First-principles data

In the lab, PbV2O6 (Pnma) shows a band gap of 2.6 eV. HSE gives lead metavanadate (PbV₂O₆) in R3m a calculated Eg (direct) of 3.17 eV.